At the HSE level, wurtzite-stannite Cu2HgGeS4 in Pmn21 shows a mean atomic volume of 20.2 Å^3/atom. In the lab, Cu2HgGeS4 (I-42m) shows a volume of 19.84 Å³/atom (diffraction).
According to HSE, ZnGa4As4S in R3m, #160 has a heat of formation of -0.55 eV atom⁻¹.
At the GGA-PBEsol level, Nb4AlC3 in P6_3/mmc, #194 shows a heat of formation of -0.66 eV atom⁻¹.
According to GGA-PBEsol, Ga2Si2O7 in C2/m, #12 has a crystal density of 4.459 g/cm³, a nearest-neighbor distance averaged over all atoms of 1.689 Å, an a-axis lattice constant of 6.145 Å, a b lattice parameter of 8.181 Å, a c lattice constant of 4.684 Å and a conventional unit-cell parameter β of 103.4 deg.